HSE12 run on Ruddlesden-Popper Ba2ZrO4 finished: theoretical max. energy gap near EF = 5.090 eV, theoretical gap between the highest occupied and lowest unoccupied levels = 5.090 eV
PBEsol run on monoclinic Ba2 Br1 C1 I1 N2 in Cm, #8, neutral point defect V_{Br}, 28-atom cell finished: theoretical max. energy gap near EF = 2.999 eV, theoretical gap between the highest occupied and lowest unoccupied levels = 0.281 eV
r2SCAN run on In2S3 in P-1 finished: theoretical max. energy gap near EF = 1.792 eV, theoretical gap between the highest occupied and lowest unoccupied levels = 1.792 eV; vs expt.: In2S3 (I41/amd): band gap = 2.12 eV (powder, optical characterisation)
r2SCAN+rVV10 run on zero-dimensional perovskite tetracesium lead hexabromide, point defect Cu_{Pb}, 1 in 4 finished: theoretical max. energy gap near EF = 3.105 eV, theoretical gap between the highest occupied and lowest unoccupied levels = 1.078 eV; vs expt.: undoped Cs4PbBr6 (R-3c): optical gap = 3.9 eV (Pb2+ A-band transition energy)